Computed values

crystal	space group	system	functional	incompressibility [GPa]	measured
orthorhombic chromium niobate	#65	-	MACE-MPA-0 (machine-learned potential)	210	CrNbO4 (alloy, P42/mnm): bulk modulus 180 GPa
tetragonal La2NP	#123	-	r²SCAN	92	-
aluminum	-	-	RPBE	85	bulk modulus 72.2 GPa (fcc, 298 K)
trigonal CdPdPtSb	#156	-	PET-MAD-S 1.6 (machine-learned potential)	109	-
orthorhombic intermetallic W4Cu3	#42	-	PET-OMat-S (machine-learned potential)	211	-
hexagonal intermetallic MgAl	#187	-	GGA-PBE	52	-
orthorhombic ordered Ba0.5Ca0.5ZrO3	#25	-	SevenNet-l3i5 (machine-learned potential)	125	-
rhombohedral B4In3LaO12	#155	-	SevenNet-l3i5 (machine-learned potential)	140	-
rhombohedral ordered Ga0.8Al0.2P	#160	-	SevenNet-0+D3(BJ) (machine-learned potential)	80	-
tetragonal cesium rubidium chloride Cs2RbCl3	#139	-	GGA-PBE	13	-
Sn2TeS	P4/mmm	on the lattice of Pb2TeS	rev-vdW-DF2	32	-
HgZnSe2	P3m1	-	MACE-MPA-0+D3(BJ) (machine-learned potential)	53	-
WTiSi2	P-6m2	-	LDA	189	-
rhombohedral ordered Ga0.2In0.8P0.8As0.2	#160	-	SevenNet-0 (machine-learned potential)	53	-
hcp Ni	P63/mmc	-	MACE-MPA-0 (machine-learned potential)	204	Ni (phase not stated): bulk modulus 183.6 GPa (single crystal, 300 K, cubic, derived from single-crystal elastic constants)
rhombohedral scandium indium gallium oxide ScIn2GaO6	#146	-	MACE-MPA-0+D3(BJ) (machine-learned potential)	168	-